First-principles data

zinc-blende ZnS in No. 216 by r²SCAN+D4 => atomic volume 19.4 Å3/atom [measured: volume 19.78 Å³/atom (diffraction)]
CrLa$_2$O$_4$ in No. 139 by PET-OMat-S (machine-learned potential) => atomic volume 14.4 Å3/atom
PtTaSe$_2$Te$_2$ in No. 10 by rev-vdW-DF2 => atomic volume 25.8 Å3/atom
Ag$_5$In$_3$ in No. 6 by PBE => atomic volume 20.4 Å3/atom